Task: estimate the AM05 result for NaBiO2 (C2/c).
Answer: calculated band gap 0.8 eV

Task: estimate the HSE06 result for cubic barium titanate.
Answer: calculated band gap 3.0 eV
Experiment gives it a band gap of 3.41 eV (thermal gap from high-temperature equilibrium conductivity (above 600 C), conductivity minimum vs PO2).

Task: estimate the LDA result for Ta2O5 (Pmmn).
Answer: calculated band gap 2.2 eV
Experimentally, Ta2O5 (phase not stated) has a band gap of 4.2 eV (300 K).

Task: estimate the r²SCAN0 result for antimony telluride (Pnma, #62) (+2% biaxial strain in the (100) plane) (remark: doubtful).
Answer: calculated band gap 1.6 eV
Experiment gives unstrained Sb2Te3 (R-3m) a band gap of 0.3 eV (300 K).

Task: estimate the PBE+SOC result for Na2H2SbCl (Pm, #6) (at 1 GPa).
Answer: calculated band gap 0.4 eV

Task: estimate the PBEsol result for beta-tin nitride (remark: doubtful: the gap is so narrow that the bands may be crossed or inverted).
Answer: calculated band gap 0.1 eV
Measurements on Sn3N4 (Fd-3m) find a band gap of 1.6 eV (powder, soft X-ray absorption and emission spectroscopy).

Q: What does revPBE give for TiNbGe4 (F222)?
A: The calculated band gap is 0.0 eV.

Q: What does PBEsol give for Au2CuInSn4 (P2/m, #10) (+0.75% uniaxial strain along [100])?
A: The calculated band gap is 0.0 eV.

Q: What does PBE+U give for Mg3ZnO4 (Pm-3m, #221)?
A: The calculated band gap is 2.5 eV.

Q: What does GW (G0W0 from PBEsol) give for SnSSe (C2/m) (remark: doubtful: the k-points may have missed a band edge, or a crossing of bands)?
A: The calculated band gap is 1.2 eV.
Experimentally, SnSSe (alloy, P-3m1) has a band gap of 1.59 eV (nanostructure, diffuse reflectance).

Q: What does LDA give for magnesium ditelluride (P63/mmc, #194)?
A: The calculated band gap is 0.0 eV.

Task: estimate the HSE06 result for In2GeSiO7 (Cm, #8).
Answer: calculated band gap 4.3 eV